## KICl in P1
DFT-r2SCAN results
volume: 41.0 Å³/atom

## Y2Au2Sn in Immm
DFT-PBEsol results
volume: 23.0 Å³/atom

## Ca2Ag2SeTeF2 in P4mm
PET-MAD-S 1.6 (machine-learned potential) results
volume: 19.7 Å³/atom

## SrCa3O4 in Pm-3m, +1% biaxial strain in the (001) plane
PET-OMat-S (machine-learned potential) results
volume: 15.3 Å³/atom

## SnGa4Sb2Te in I-42m, under 8 GPa pressure
PET-OMat-S (machine-learned potential) results
volume: 26.6 Å³/atom

## NiMnO2 in Cmmm, under 8 GPa pressure
SevenNet-0 (machine-learned potential) results
volume: 10.0 Å³/atom

## SeOF2 in P1, under 2 GPa pressure
rVV10 results
volume: 14.9 Å³/atom
experiment: SeOF2 (Pca21) at ambient pressure: volume = 16.44 Å³/atom (diffraction)

## In4NP2Bi in P3m1
DFT-PBEsol results
volume: 25.2 Å³/atom

## BeO in P63/m
MS-B86bl results
volume: 8.3 Å³/atom
experiment: BeO (P63mc): volume = 6.90 Å³/atom (diffraction)

## Al2BP2As in P3m1, (10-10)-plane biaxial strain: -1.5%
DFT-r2SCAN results
volume: 17.9 Å³/atom

## Bi2Au2RbCs3 in Pm
r²SCAN+SOC results
volume: 43.5 Å³/atom

## MoO3 in Pbcm
HISS results
volume: 13.8 Å³/atom
experiment: MoO3 (Pnma): volume = 12.69 Å³/atom (diffraction)

## Ga2Au2Ba in I4/mmm, +0.75% uniaxial strain parallel to [001]
DFT-HSE06 results
volume: 23.6 Å³/atom

## ZnBaO2 in Cmcm
rigid-ion Morse (force field) results
volume: 15.5 Å³/atom
experiment: ZnBaO2 (P3121): volume = 16.84 Å³/atom (diffraction)

## Be2Cd2S3Se in R3m, -0.5% uniaxial strain parallel to [1-100]
r²SCAN+rVV10 results
volume: 20.1 Å³/atom

## HgMgS2 in R3m, under 1 GPa pressure
WC results
volume: 23.7 Å³/atom

## AuTa2Zr2 in I4/mmm
DFT (LDA) results
volume: 18.7 Å³/atom

## SnTaTi2 in P4/mmm
DFT-r2SCAN results
volume: 18.1 Å³/atom

## Ga3InP2Sb2 in P-4m2, (001)-plane biaxial strain: -3%
PET-MAD-S 1.6 (machine-learned potential) results
volume: 25.0 Å³/atom

## Si4GeSn3 in Pmm2, at 2 GPa
DFT-PBEsol results
volume: 24.5 Å³/atom

## NbTaLu2O8 in I-4
DFT-PBEsol results
volume: 11.7 Å³/atom

## Sc7InN8 in I4/mmm
DFT-r2SCAN results
volume: 11.5 Å³/atom

## In7P2As2Sb3 in R3m, +1.2% uniaxial strain along [0001]
DFT-r2SCAN results
volume: 30.7 Å³/atom

## CGeSi4 in P3m1
DFT-HSE06 results
volume: 17.2 Å³/atom